DFT results

[r²SCAN] Pt3Te8 in R-3: modulus of rigidity (G) = 32 GPa, Young's modulus (Y) = 78 GPa
[evGW0] yttrium aluminum nitride YAl7N8 in Cm, #8: computed band-gap energy = 5.22 eV
[r2SCAN+rVV10] Cd2Mg2TeSe3 in C2, #5, Na interstitial (Na_i): change in cell volume induced by one extra sodium atom = 19.1 Å^3, change in total magnetic moment of the cell on adding one Na atom = 0.00 μB
[r²SCAN] Nb4Hf4C3N in Pm, #6, no spin: atomic volume = 14.9 Å³/atom
[r2SCAN+rVV10] half-Heusler BiNiY: modulus of rigidity (G) = 57 GPa, Young's modulus (Y) = 141 GPa
[r²SCAN] GaCuSeS in Cc, #9: ΔEf = -0.64 eV atom⁻¹
[r²SCAN] CaNb2O6 in Pbcn, neutral O vacancy, O-rich: E_f = 5.78 eV
[HSE06+D3] WTe16Se7O56 in Cm, #8: ΔEf = -0.90 eV atom⁻¹
[BEEF-vdW, on RPBE's structures] AgAuTe4 in P2/c, (010) surface (remark: relaxed again to a b axis 8% longer than its try's): ΔE_ads of H* (DFT, BEEF-vdW) = 0.75 eV, ΔE_ads of S* (DFT, BEEF-vdW) = 0.42 eV, BEEF-vdW adsorption energy difference (H minus S) = 0.32 eV
[HSE06] 2H-MoTe2 in P63/mmc: computed band-gap energy = 1.19 eV; vs measured: band gap 0.88 eV (2H, 300 K, infrared measurement at ambient conditions)
[r2SCAN+rVV10] 2H-TaS2, no spin: ΔEf = -1.20 eV atom⁻¹; vs measured: TaS2 (P63/mmc): formation enthalpy -354 kJ/mol (powder, Kubaschewski's thermochemical tables)
[r²SCAN] Ir2Pt in P-3m1: √⟨v_F²⟩ = 5.83 10⁵ m/s, plasma frequency along the a axis = 8.65 eV, ωp,b = 8.65 eV, plasma energy along the c direction = 7.26 eV